First-principles data

At the PET-OMat-S (machine-learned potential) level, PbGe₂C₃ (P3m1) shows a formation energy of 0.86 eV per atom.
At the rev-vdW-DF2 level, InNbS₂Se₂ (Pm) (uniaxial strain ε = +0.75% along [001]) shows a density of states within about 0.2 eV of the Fermi level of 0.193 states/eV per atom, an energy relative to the unstrained cell of 0.151 meV/atom and a uniaxial stress, positive in tension of 0.409 GPa.
At the r2SCAN meta-GGA level, Ba₅V₃Cr₂O₁₅ (Cm) shows a largest spin moment on one atom of 2.720 μB.
At the DFT-LDA level, MgZnF₄ (Cmmm) shows a density of 4.262 g/cm³, a mean distance to the nearest neighbour of 1.964 Å, a lattice constant a of 6.485 Å, a lattice constant b of 6.515 Å, a lattice constant c of 3.056 Å and a mean distance from the Mg site to its 6 nearest neighbours of 1.966 Å.
At the MACE-MPA-0+D3(BJ) (machine-learned potential) level, Al₄Se₃S (P3m1) (biaxial ε∥ = +2.4%, (0001) plane) shows a volume of 24.7 Å³ per atom.
According to DFT (PBEsol), Mn₃FeSb₄ (P2/m) has a density of states within about 0.2 eV of the Fermi level of 0.880 states/eV per atom, a spin polarisation near the Fermi level of -31.60 % and a largest spin moment on one atom of 3.143 μB.
According to DFT (PBEsol), Co₂Ni₂SiGe (Pm) (uniaxial strain ε = +1.5% along [001]) has a density of states within about 0.4 eV of the Fermi level of 0.755 states/eV per atom, an energy relative to the unstrained cell of 1.717 meV/atom and a uniaxial stress, positive in tension of 3.270 GPa.
At the DFT (PBEsol) level, a two-dimensional crystal of ZrSnSe₄ (εxx = +1%, other strain components zero, x ∥ shortest lattice vector) shows a work function of 5.88 eV.
At the WC level, InAlPSb (P3m1) shows a density of states within about 0.2 eV of the Fermi level of 0.083 states/eV per atom.
At the PET-MAD-S 1.6+D3(BJ) (machine-learned potential) level, CaGeF4 (P4/nmm) shows a formation energy of -3.17 eV per atom.
According to DFT (PBE), BaC₈ (Fddd) has a volume of 12.5 Å³ per atom.
According to r2SCAN meta-GGA, WRuN (P4/nmm) has a volume of 11.5 Å³ per atom.
At the PET-OMAD-S (machine-learned potential) level, In₂AlSbAs₂ (Cm) shows a lowest optical phonon at the zone centre (negative if imaginary) of 46.94 cm⁻¹.
At the DFT (PBEsol) level, a two-dimensional crystal of HfNBr shows an electron affinity of 4.06 eV.
According to DFT (PBEsol), GeSi2C2 (R3m) has a lattice constant a of 3.206 Å, a lattice constant c of 41.68 Å, a density of 4.103 g/cm³ and a mean distance to the nearest neighbour of 1.960 Å.
At the DFT (PBEsol) level, Ga₃InN₄ (Amm2) shows a hole mass (harmonic mean over directions) of 0.267 m_e.
At the DFT-LDA level, PbSnS2 (P-1) shows an energy relative to the Pmc21 order of 3.391 meV/atom.
According to DFT (PBEsol), Mg₂GeO₂Se₂ (Cm) (uniaxial strain ε = -1.5% along [010]) has an electron effective mass of 0.27 electron masses.
At the PET-OMat-S (machine-learned potential) level, MgZn₂O₃ (Cm) (uniaxial strain ε = +2.4% along [100]) shows an energy relative to the unstrained cell of 2.686 meV/atom and a uniaxial stress, positive in tension of 2.884 GPa.
At the PBE+D3(BJ) level, epsilon-GaTe shows a volume of 29.8 Å³ per atom. In the lab, GaTe (C2/m) shows a volume of 29.94 Å³/atom (diffraction).
At the PET-OMat-S (machine-learned potential) level, PdMnSi (P6̄2m) (remark: without LO-TO splitting) shows a highest zone-center phonon of 440 cm⁻¹.
According to vdW-DF-cx, CaSc₂NbO₆ (R32) has a density of states within about 0.2 eV of the Fermi level of 0.436 states/eV per atom.
According to HSE06@PBE, W₄SSe₇ (P3m1) (biaxial ε∥ = +2%, (0001) plane) has a calculated band gap of 1.05 eV.
At the GW (G₀W₀@LDA) level, rocksalt KBr (Fm3̄m) (at p = 1 GPa) shows a calculated band gap of 7.07 eV. Measurements on KBr (rock salt, Fm-3m) at ambient pressure find a band gap of 7.4 eV (mostly low-temperature values).